HoPd2Si2 (I4/mmm): calculated and measured properties

Volume. Calculations give 16.47 Å³/atom with SCAN+rVV10, 16.67 Å³/atom with DFT (PBEsol), 17.08 Å³/atom with PET-OMat-S (machine-learned potential) and 16.81 Å³/atom with r2SCAN meta-GGA. Experiment gives 17.34 Å³/atom (diffraction).

Lattice constant a. Calculations give 4.097 Å with DFT (PBEsol). Experiment gives 4.16 Å (diffraction).

Lattice constant c. Calculations give 9.933 Å with DFT (PBEsol). Measurements give 10.022 Å (diffraction).